DFT results

With GLLB-SC, we obtain for Na2Ga2OSe3 (space group C2, no. 5) (uniaxial strain ε = +0.5% along [010]) a calculated smallest direct gap of 3.718 eV.
With hybrid DFT (HSE06), we obtain for stannite Cu2ZnGeSe4 (space group I-42m) a calculated smallest direct gap of 0.882 eV. Experimentally, Cu2ZnGeSe4 (I-4) has a band gap of 1.38 eV (powder, diffuse reflectance).
With DFT (r2SCAN), we obtain for AlSbO4 (space group Cmcm) (on the lattice of AlAsO4) a calculated smallest direct gap of 2.112 eV.
Calculations on lithium magnesium borate (space group P-1, no. 2) with DD-r2SCANH yield a calculated smallest direct gap of 9.291 eV.